First-principles data

| compound | space group | case | measured | theory | remark | result |
|---|---|---|---|---|---|---|
| rhombohedral Y₂B | R3̄m | - | - | PET-OMat-S (machine-learned potential) | - | volume 26.0 Å³/atom |
| SiGe | P-3m1 | +3.6% uniaxial strain along [0001] | - | DFT (r2SCAN) | - | volume 21.9 Å³/atom |
| hexagonal CaZn₅ | P6/mmm | - | a = 5.42 Å (hP6) | DFT-PBEsol | - | density 6.054 g/cm³; mean distance to the nearest neighbour 2.656 Å; lattice constant a 5.295 Å; lattice constant c 4.146 Å; mean distance from the Ca site to its 18 nearest neighbours 3.261 Å |
| α-ditantalum carbide | P3̄m1 | - | - | DFT (r2SCAN) | - | density of states within about 0.2 eV of the Fermi level 0.225 states/eV per atom; mean Fermi velocity 4.786 10⁵ m/s; Drude plasma energy (mean over directions) 3.885 eV; Drude plasma energy (in the basal plane) 3.727 eV; Drude plasma energy (along c) 4.184 eV; resistivity times mean free path, ρλ (mean over directions) 21.58 10⁻¹⁶ Ω m² |
| rock-salt CsF | Fm-3m | - | shear modulus = 9.61 GPa (NaCl structure, polycrystal, 298 K, Voigt-Reuss-Hill average of single-crystal constants, from single-crystal elastic constants), Young's modulus = 25.41 GPa (NaCl structure, polycrystal, 298 K, Voigt-Reuss-Hill average of single-crystal constants, from single-crystal elastic constants), C11 = 44.06 GPa (NaCl structure), C12 = 15.4 GPa (rocksalt), C44 = 7.03 GPa (NaCl structure, single crystal, 298 K, adiabatic, ultrasonic) | SCAN | - | shear modulus (Hill average) 11.42 GPa; Young's modulus (Hill average) 30.13 GPa; elastic constant C11 56.17 GPa; elastic constant C12 13.55 GPa; elastic constant C44 7.32 GPa |
| tetragonal titanium monoaluminide (TiAl) | I4₁/amd | - | TiAl (γ, P4/mmm): Poisson's ratio = 0.238 | DFT-PBEsol | - | elastic constant C33 234.1 GPa; elastic constant C44 69.47 GPa; Poisson's ratio (Hill average) 0.298 |
| SrSe | Fm-3m | on the lattice of SrS | unstrained SrSe (NaCl type, Fm-3m): smallest direct gap = 4.47 eV (single crystal, 2 K, direct gap at X point) | HSE06@PBE | - | calculated smallest direct gap 3.458 eV |
| cubic lanthanum trichloride (LaCl₃) | Fm3̄m | - | LaCl3 (P63/m): optical gap = 6.53 eV (10 K, luminescence excitation spectrum) | DFT-PBE | - | calculated band gap 2.41 eV |
| tetragonal BeZnS₂ | P4̄m2 | -2.4% uniaxial strain along [100] | - | DFT-PBEsol | - | lattice constant c 5.216 Å; density 3.507 g/cm³; mean distance to the nearest neighbour 2.158 Å; shortest distance from Zn to its first shell of neighbours 2.288 Å; longest distance from Zn to its first shell of neighbours 2.294 Å; mean transverse strain 0.609 % |
| trigonal MgZnSSe | P3m1 | - | - | LDA (VWN) | - | hole mass (harmonic mean over directions) 0.488 m_e |
| tetragonal ordered Sc₀.₅In₀.₅N | P4/mmm | 1 + 1 superlattice | - | DFT (LDA) | - | formation energy -1.09 eV/atom |
| RuCu | P-6m2 | - | - | DFT-PBEsol | - | volume 12.6 Å³/atom |
| chalcopyrite cadmium tin diarsenide | - | - | density = 5.72 g/cm³ (chalcopyrite), a = 6.089, c = 11.925 Å (chalcopyrite, 298 K) | DFT-PBEsol | - | density 5.639 g/cm³; mean distance to the nearest neighbour 2.629 Å; lattice constant a 6.111 Å; lattice constant c 12.02 Å; mean distance from the Sn site to its 4 nearest neighbours 2.626 Å |
| tetragonal Nb₂RuCu | I4/mmm | - | - | DFT-PBE | - | density of states within about 0.2 eV of the Fermi level 0.802 states/eV per atom; mean Fermi velocity 4.270 10⁵ m/s |
| CuAu-ordered GaAlN2 | P-4m2 | - | - | PET-OMAD-S (machine-learned potential) | - | formation energy -1.04 eV/atom |
| trigonal BaGaGeH | P3m1 | - | a = 4.334, c = 5.189 Å (diffraction) | DFT-PBEsol | - | lattice constant a 4.309 Å; lattice constant c 5.080 Å; density 5.706 g/cm³; mean distance to the nearest neighbour 2.138 Å |
| trigonal TaHfC₂ | P3̄m1 | - | - | DFT-PBEsol | - | bulk modulus 269 GPa |
| YGaN2 | P-4m2 | -3% biaxial strain in the (001) plane | - | GW (G0W0@PBEsol) | - | calculated band gap 1.42 eV |
| greenockite (cadmium monosulfide) | - | at 2 GPa | CdS (F-43m): highest zone-centre phonon = 246 cm⁻¹ (film, 4.1 nm, 100 K, in situ resonant Raman) | DFT-PBEsol | without LO-TO splitting | highest zone-center phonon 309 cm-1 |
| cubic Ti₃Sb | Pm3̄n | - | - | DFT-PBEsol | - | density of states within about 0.2 eV of the Fermi level 1.635 states/eV per atom; shear modulus (Hill average) 28.10 GPa; Young's modulus (Hill average) 78.62 GPa; elastic constant C11 223.1 GPa; elastic constant C12 83.18 GPa; elastic constant C44 13.59 GPa |
| perovskite-type YRh3B | Pm-3m | - | volume = 14.44 Å³/atom (diffraction) | PET-OMAD-S (machine-learned potential) | - | volume 14.3 Å³/atom |
| cubic elemental tantalum (Ta) | Im3̄m | - | bulk modulus = 191 GPa (bcc) | DFT-PBE | - | bulk modulus 197 GPa |
| hexagonal lanthanum sesquioxide | - | +1% uniaxial strain along [11-20], other dimensions held | unstrained La2O3 (P-3m1): band gap = 5.4 eV (single crystal, optical absorption edge) | DFT-PBE | - | calculated band gap 3.82 eV |
| ZrTaC2 | P4/mmm | - | - | DFT-PBE | doubtful | density of states within about 0.4 eV of the Fermi level 0.289 states/eV per atom; energy of mixing from ZrC and TaC in the Fm-3m structure -9.024 meV/atom |